Simulation summary

D019 InTi3(0001) (P63/mmc), film thickness 4.7 Å / DFT-PBEsol / near-Fermi-level density of states (DOS, window half-width ≈ 0.2 eV) 2.174 states/eV per atom
Mo2S5Se3Sn2 (Cm) / r²SCAN+rVV10 (remark: doubtful: the average over energy may be far from the value at the Fermi level itself, and can even change the other way) / near-Fermi-level density of states (DOS, window half-width ≈ 0.4 eV) 0.444 states/eV per atom
B1 MgO(110), film thickness 19.3 Å / DFT-PBE / ionization potential (IP) 4.66 eV; vs measured: MgO (Fm-3m): ionisation energy 6.7 eV (MIES)
CoFe2Mn(110) (P4mm), film thickness 7.9 Å / DFT-PBEsol / average distance from each atom to its closest neighbor 2.370 Å / slab thickness d between the centres of the outermost atoms 5.998 Å / closest atom–atom distance 2.324 Å
NbRu2Ti(110) (P4/mmm), film thickness 6.6 Å / PET-OMat-S (machine-learned potential) / surface energy per unit area 2.28 J m-2
hexagonal Cl3Gd(0001), film thickness 6.1 Å / DFT-PBE / ionization potential (IP) 7.11 eV
rock-salt SrTe(110), film thickness 11.9 Å / HSE06+D3(BJ) / conduction band minimum below the vacuum level 2.38 eV; vs measured: SrTe (Fm-3m): electron affinity 2.4 eV (temperature dependence of conductivity and thermionic emission)
Hf2Ti2NbN5 (R3m), neutral Ti vacancy (site 2 of 2), 40-atom cell, from the pure elements / PET-OMAD-S (machine-learned potential) / energy of formation 2.75 eV
Mo3WS4Se4, sheet / DFT-PBEsol (remark: doubtful) / ionization potential (IP) 5.96 eV
ordered PdSi0.5Ge0.5 (Pmc21), substitutional Ga on the Si site, 1 of 8 replaced / DFT-r2SCAN / near-Fermi-level density of states (DOS, window half-width ≈ 0.4 eV) 0.245 states/eV per atom
CdSeTeZn(11-20) (R3m), film thickness 19.7 Å / DFT (LDA) / ionization potential (IP) 5.61 eV
BiSb3Se3Te3 (Cm), (010) surface, 8.3 Å film / DFT-PBE / average distance from each atom to its closest neighbor 2.706 Å / slab thickness d between the centres of the outermost atoms 9.893 Å / closest atom–atom distance 2.570 Å
Ge2SbScTe5 (P3m1) / DFT-HSE06 / calculated largest gap near E_F 0.675 eV / calculated HOMO-LUMO gap 0.675 eV
CHfNZr (P3m1), neutral N vacancy, 36-atom cell, chemical potentials of the pure elements / DFT-PBEsol / energy of formation 2.56 eV
LiCo2O4 (P2/m) / DFT-PBEsol (remark: doubtful) / near-Fermi-level density of states (DOS, window half-width ≈ 0.4 eV) 0.536 states/eV per atom / spin polarization near E_F -62.46 %
wurtzite InN(11-20) (P63mc), film thickness 7.1 Å / DFT-PBEsol / surface energy per unit area 1.44 J m-2
Al3As6GaIn2(100) (C2/m), film thickness 20.4 Å / DFT (LDA) / work function Φ 4.68 eV
N2SiZn(11-20) (R3m), film thickness 9.3 Å / DFT-r2SCAN (remark: doubtful: it includes the strain energy of another functional's geometry) / surface energy per unit area 1.19 J m-2
Li3TaO4 (Pmn21), neutral Ta interstitial, 32-atom cell, from the pure elements / RPBE (remark: doubtful: it includes the strain energy of another functional's geometry) / energy of formation 6.70 eV
Mo2NbO8V (Pmmm) / DFT-PBEsol (remark: doubtful) / near-Fermi-level density of states (DOS, window half-width ≈ 0.4 eV) 0.570 states/eV per atom
Si2Ti, (001) thin film, ca. 7 Å thick, outermost silicon exchanged for aluminum / DFT-PBE / near-Fermi-level density of states (DOS, window half-width ≈ 0.2 eV) 0.840 states/eV per atom
Al (Fm-3m) / DFT-PBE / cell volume per atom 16.6 A^3/atom; vs measured: volume 16.41 Å³/atom (diffraction)
O5Ta2(010) (Cmmm), film thickness 13.0 Å / DFT-PBEsol / conduction band minimum below the vacuum level 4.71 eV; vs measured: O5Ta2 (phase not stated): electron affinity 3.3 eV
AlNi (R-3m) / DFT (LDA) / near-Fermi-level density of states (DOS, window half-width ≈ 0.2 eV) 0.383 states/eV per atom / ⟨v_F⟩ 6.460 10⁵ m/s